HSE06 hybrid DFT run on PbHgF6 (P312) finished: theoretical band gap = 2.99 eV
HSE06 hybrid DFT run on NaTiVO₄ (P2₁/m, #11) finished: theoretical band gap = 2.40 eV
r2SCAN meta-GGA run on LaRu₂B₂ (Fddd, #70), spin polarization neglected finished: theoretical band gap = 0.00 eV
GGA-PBE run on CaTe (F-43m) finished: theoretical band gap = 3.06 eV [lab value: CaTe (Fm-3m): optical gap = 4.1 eV]